Calculated properties

| formula | symmetry | case | lab value | theory | mean atomic volume [Å³/atom] |
|---|---|---|---|---|---|
| N1 Te1 Zr2 | P6$_{3}$/mmc | - | - | r2SCAN+SOC | 18 |
| As1 Cd4 I2 Sb1 | I$\bar{4}$ | - | - | HSE | 36 |
| H1 La1 O1 | R$\bar{3}$m | - | - | HSE | 16 |
| TiPdSn | P63/mmc | - | - | GGA-PBEsol | 17 |
| Nb6Mo2WPt3 | Immm | - | - | PET-OMat-S (machine-learned potential) | 17 |
| Sn2Ge5Si | P3m1 | +1.5% uniaxial strain along [0001] | - | AM05 | 26 |
| Ir6 Ru1 Ti1 | P4/mmm | - | - | OFR2 | 14 |
| Cs2PdH4 | P42/mnm | +1.2% uniaxial strain along [001] | - | DFT-LDA | 22 |
| Cu1 In2 Pt3 | P$\bar{3}$m1 | - | - | PET-OMAD-S (machine-learned potential) | 16 |
| Co3 Pd1 Si4 | R3 | - | - | PET-OMAD-S (machine-learned potential) | 11 |
| ScSi2 | Cmcm | - | ScSi2 (P6/mmm): volume 14.97 Å³/atom (diffraction) | HSE | 17 |
| Hf1 I8 Zr3 | R3m | - | - | r2SCAN+D3(BJ) | 31 |
| Cd1 Mg2 O4 Zn1 | R$\bar{3}$m | pressure: 10 GPa | - | DFT-LDA | 10 |
| Cs1 Li1 Te1 | P$\bar{6}$m2 | - | - | r²SCAN | 38 |
| Cd1 Ge1 O4 Zn1 | Pmc2$_{1}$ | - | - | GGA-PBEsol | 12 |
| Cd2 S2 Se3 Te1 Zn4 | C2 | - | - | SevenNet-l3i5+D3(BJ) (machine-learned potential) | 24 |